DFT-PBEsol gives SrSnSSe in Pmm2 a B0 of 44 GPa.
PET-MAD-S 1.6 (machine-learned potential) gives CaRh2GaSi in I4mm (at 5 GPa) (remark: without LO-TO splitting) a top zone-centre optical mode of 392 1/cm.
rVV10 predicts that WF3 in C2/m (+2.4% equibiaxial strain in (001), other strain components zero) (remark: without LO-TO splitting) has a top zone-centre optical mode of 548 1/cm.
SevenNet-l3i5 (machine-learned potential) gives MgZnPtO4 in Imma a B0 of 141 GPa.
SevenNet-l3i5 (machine-learned potential) gives HfTiNbZn in P4mm (remark: without LO-TO splitting) a top zone-centre optical mode of 200 1/cm.
DFT-HSE06 predicts that Mn3CoSn8 in P422 has a volume per atom of 21.8 Å³ per atom.
rev-vdW-DF2+U gives NaAlPb2O6 in R3 (remark: doubtful) a direction-averaged hole mass mh (harmonic mean) of 3.075 mₑ.
DFT (LDA) gives NaRb2TlF6 in R-3 (-1.5% biaxial strain in the (0001) plane) a calculated Eg^dir of 3.650 eV.
MACE-MPA-0 (machine-learned potential) gives perovskite MgGeO3 a G_VRH of 112.3 GPa, a VRH Young's modulus of 281.1 GPa, a Poisson's ratio (Hill) of 0.252, a vL (polycrystal) of 8.185 km/s, a vt (polycrystal) of 4.712 km/s and a Debye temperature from elastic wave velocities of 735.0 K. When MgGeO3 (ilmenite structure, R-3) is measured, the longitudinal speed of sound is 7.97 km/s (polycrystal) and the transverse speed of sound is 4.21 km/s (polycrystal).
r2SCAN+D3(BJ) gives GeGaAsSe in P3m1 (on the lattice of GeGaAsS) a mean nearest-neighbour (NN) spacing of 2.417 Å and an average of the 3 shortest interatomic distances from the Se site of 2.430 Å.
DFT-HSE06 gives BaFe2C2 in I4/mmm a DOS near EF (about ±0.2 eV) of 0.215 states/eV per atom, a G_VRH of 79.81 GPa, a VRH Young's modulus of 199.8 GPa, an elastic stiffness c11 of 391.1 GPa, an elastic stiffness c12 of 73.74 GPa and an elastic stiffness c13 of 43.63 GPa.
DFT (LDA) gives In2SnS in I-42d (-0.75% (001) biaxial strain) an E_strained − E_unstrained of 0.623 meV per atom and a ⟨σ∥⟩ (tension positive) of -0.397 GPa.
OFR2 gives CdZn3S4 in R3m (at 3 GPa) a volume per atom of 19.8 Å³ per atom.
PET-OMat-S (machine-learned potential) predicts that TiIrAgAl6 in P4mm (remark: without LO-TO splitting) has a top zone-centre optical mode of 371 1/cm.
DFT-HSE06 gives Ga2SeS2 in Cm a maximum zone-centre phonon frequency ω_max of the modelled cell of 425.6 1/cm and a mixing energy relative to Ga2S3 and Ga2Se3 in the Cm structure of 4.549 meV per atom.
DFT-HSE06 gives CaBiS2Cl in C2/m a lowest zone-centre optic mode frequency (negative when imaginary) of 32.14 1/cm.
DFT-PBEsol predicts that Lu2O3 in Pnma (using the Y2O3 cell parameters) has a low-frequency dielectric constant of 45.3. Experiment gives unstrained Lu2O3 (Ia-3) a static permittivity of 12.9 (293 K, at 0.5 to 1.5 MHz).
DFT-r2SCAN predicts that VFeF6 in R-3 (-2% (0001) biaxial strain) has a volume per atom of 12.2 Å³ per atom.
HSEsol gives TiV4W in F-43m (+1% biaxial strain in the (001) plane) (remark: doubtful: the cells may differ in a second way, such as a distortion that only some of them made, so their differences needn't come from the stated change) a DOS near EF (about ±0.2 eV) of 0.735 states/eV per atom, an E_strained − E_unstrained of -4.062 meV per atom and a ⟨σ∥⟩ (tension positive) of 0.161 GPa.
SevenNet-0 (machine-learned potential) gives Cr2FeCo3Ga2C2 in Fmmm a vt (polycrystal) of 2.874 km/s and a Debye temperature from elastic wave velocities of 434.3 K.
QSGW gives Cd2YBiO6 in R3 a calculated Eg^dir of 3.472 eV.
DFT-r2SCAN predicts that SrZrPd2 in P4/mmm (-1.5% (001) biaxial strain) has a lattice constant a of 3.399 Å, a mean nearest-neighbour (NN) spacing of 2.938 Å, a shortest Zr–neighbor distance in the first coordination shell of 2.806 Å and a longest Zr–neighbour distance in the first coordination sphere of 2.806 Å.
sX-LDA gives AgC4N3 in Ima2 a calculated electronic band gap of 4.46 eV.
DFT-PBEsol gives wolframite-type GaTaO4 (-1% uniaxial strain parallel to [100]) an E_strained − E_unstrained of 0.629 meV per atom and a uniaxial stress σ (positive in tension) of -1.862 GPa.
DFT-PBEsol gives InGaP2O8 in C2 an E_f of -2.08 eV/atom.
BEEF-vdW gives Rb4ClBr3 in Pm-3m (+2.4% uniaxial strain parallel to [110]) a volume per atom of 43.5 Å³ per atom.
DFT-HSE06 predicts that NaSbTe2 in P4mm has a calculated Eg^dir of 0.337 eV and a direction-averaged hole mass mh (harmonic mean) of 0.069 mₑ. As measured, NaSbTe2 (alloy, Fm-3m) has a band gap of 0.47 eV.
B3PW91 predicts that K2GeBr4 in C2/m (+1% biaxial strain in the (001) plane) has a calculated Eg^dir of 3.764 eV.
DFT-r2SCAN predicts that CaNiSi2 in R-3m (remark: without LO-TO splitting) has a top zone-centre optical mode of 339 1/cm.
r2SCAN+SOC gives BaTiRhP2 in F222 a volume per atom of 20.8 Å³ per atom.
rVV10 gives MoSTe in Cm (+3% uniaxial strain along [010]) a volume per atom of 23.2 Å³ per atom.
DFT-PBEsol predicts that ScPdGa in P-6m2 has an elastic stiffness c13 of 68.08 GPa, an elastic stiffness c33 of 122.7 GPa, an elastic stiffness c44 of 38.13 GPa, a polarization-averaged intraband plasma energy of 4.466 eV, a free-carrier plasma energy in the ab plane of 3.929 eV and a Drude plasma energy ħω_p along the c axis of 5.383 eV.